GdRu₂GeC (Cmcm, no. 63) by r2SCAN → total magnetic moment per atom 0.00 μB/atom
CsCaPO4 (I-4) by r²SCAN+rVV10 → cell volume per atom 21.5 Å3/atom
K₃SbI (C2/m, no. 12) by HSE06 → theoretical minimum direct band gap 0.67 eV
Pd₄Te (Cmcm, no. 63), (010) surface plane by RPBE → RPBE adsorption energy of O 2.21 eV, E_ads of OOH (RPBE) 4.39 eV, RPBE adsorption energy of O relative to that of OOH -2.17 eV
PdSn₂ (Fm3̄m, no. 225) by r2SCAN → cell volume per atom 22.8 Å3/atom [lab value: PdSn2 (I41/acd): volume 21.37 Å³/atom (diffraction)]
BaPd (Pm3̄m, no. 221) by PBE → density ρ 6.84 g/cc, formation energy with respect to competing phases 72 meV atom⁻¹, cohesive energy Ec 3.29 eV/atom, N(EF) 0.06 per eV per atom
Na₄Pt₂B (I4/mmm, no. 139) by r2SCAN → density ρ 4.31 g/cc, formation energy with respect to competing phases 109 meV atom⁻¹, cohesive energy Ec 3.32 eV/atom, N(EF) 0.27 per eV per atom
NbIr₂ (Immm, no. 71) by r2SCAN → cell volume per atom 15.3 Å3/atom
Tb₂TiN₂S₂ (Cmce, no. 64) by r2SCAN → cell volume per atom 16.1 Å3/atom
TiC/AlN/GaN heterostructure under +0% strain with an 11-monolayer barrier and In in channel monolayer 4 by our DFT code (PBE) (remark: planes in order from the GaN) → ns 14.3 10¹²/cm², average barrier height 2.23 eV, minimum buckling height of the nitride planes 0.58 angstrom, depth of the 2DEG 8.03 angstrom, subband spacing 0.980 eV
H–Si(NH)–O–Si(O)–OCH3 dimers at +2% strain by VASP (PBE, initial state) → N 1s binding energy shift -0.84 eV, Si 2p CLS (right atom) 0.79 eV
Pa3O4N2Cl (R-3m), (0001) surface, another cut by PBE (remark: may be polar) → surface energy 0.86 J/m²
PbGeS₂ (P2₁, no. 4), (001) surface plane by band alignment in G0W0 (on r²SCAN's bands) → quasiparticle ionisation energy (IE) from G_0W_0 5.03 eV, electron affinity χ of the lowest-energy surface from G_0W_0 3.40 eV
NaMgVO₄ (Pnma, no. 62) by NEVPT2 → E(³T_2) of Ni²⁺ 0.81 eV, Ni²⁺ ³A_2 → ³T_1(F) transition energy 1.45 eV, Ni²⁺ ³A_2 → ³T_1(P) transition energy 3.11 eV
SrCaPt (F-43m), (110) surface by r²SCAN+rVV10 → surface energy 0.77 J/m²
LiMgPd (P4mm, no. 99), (001) surface plane by r2SCAN → surface energy 0.40 J/m²